Calculated properties

At the DFT (LDA) level, K2S3 (potassium trisulfide) in #62 (remark: without LO-TO splitting) shows a highest-frequency Γ mode without LO–TO splitting of 428 1/cm. According to DFT-r2SCAN, MgIn2S4 (magnesium indium sulfide) in #227 (remark: without LO-TO splitting) has a highest-frequency Γ mode without LO–TO splitting of 357 1/cm. According to EAM (force field), Pt3NiAl4 in #146 (remark: without LO-TO splitting) has a highest-frequency Γ mode without LO–TO splitting of 317 1/cm. According to r²SCAN+D4, zinc-blende GaN in F-43m (remark: without LO-TO splitting) has a highest-frequency Γ mode without LO–TO splitting of 559 1/cm. As measured, it has a highest zone-centre phonon of 552 cm⁻¹. At the DFT-PBEsol level, ordered AlP0.25Sb0.75 in #25 (+2% biaxial strain parallel to (001)) (remark: without LO-TO splitting) shows a highest-frequency Γ mode without LO–TO splitting of 385 1/cm. At the DFT-r2SCAN level, tetragonal rutile stannic oxide (remark: without LO-TO splitting) shows a highest-frequency Γ mode without LO–TO splitting of 764 1/cm. When SnO2 (P42/mnm) is measured, the highest zone-centre phonon is 781 cm⁻¹ (Raman). According to PET-OMAD-S (machine-learned potential), Al2NP in #156 (+2% biaxial strain in (11-20), no Poisson relaxation) (remark: without LO-TO splitting) has a highest-frequency Γ mode without LO–TO splitting of 602 1/cm. At the DFT-r2SCAN level, a 2D sheet of MoSe2 (molybdenum diselenide) (in-plane strain: +2%, biaxial) (remark: without LO-TO splitting) shows a highest-frequency Γ mode without LO–TO splitting of 349 1/cm. At the DFT-r2SCAN level, Ga2AlN3 in #44 (-1% [010] uniaxial strain) (remark: without LO-TO splitting) shows a highest-frequency Γ mode without LO–TO splitting of 722 1/cm. At the MACE-MPA-0 (machine-learned potential) level, ZrW2 in #227 (-2.4% biaxial strain parallel to (001)) (remark: without LO-TO splitting) shows a highest-frequency Γ mode without LO–TO splitting of 203 1/cm. According to SevenNet-0 (machine-learned potential), L10 TiGa in P4/mmm (+1.6% biaxial strain in the (001) plane) (remark: without LO-TO splitting) has a highest-frequency Γ mode without LO–TO splitting of 199 1/cm. At the Tersoff (force field) level, 4H-silicon carbide in #186 (under 2.5 GPa pressure) (remark: without LO-TO splitting) shows a highest-frequency Γ mode without LO–TO splitting of 987 1/cm. In the lab, SiC (3-layer polytype, F-43m) at ambient pressure shows a highest zone-centre phonon of 795 cm⁻¹ (Raman). According to DFT-PBEsol, ordered Sn0.5Ge0.25Si0.25 in #115 (+0.5% biaxial strain parallel to (001)) (remark: without LO-TO splitting) has a highest-frequency Γ mode without LO–TO splitting of 329 1/cm. According to GFN1-xTB (tight binding), CaF2-type cobalt disilicide (+1.6% biaxial strain in (001), no Poisson relaxation) (remark: without LO-TO splitting) has a highest-frequency Γ mode without LO–TO splitting of 310 1/cm. At the SevenNet-l3i5 (machine-learned potential) level, ZrTa3Si8 in #8 (remark: without LO-TO splitting) shows a highest-frequency Γ mode without LO–TO splitting of 419 1/cm. At the r²SCAN+rVV10 level, ordered CuS0.5Se0.5 in #187 (remark: without LO-TO splitting) shows a highest-frequency Γ mode without LO–TO splitting of 231 1/cm.